rocksalt niobium monocarbide in #225 by AM05 => volume 10.9 Å3/atom [lab value: volume 11.16 Å³/atom (diffraction)]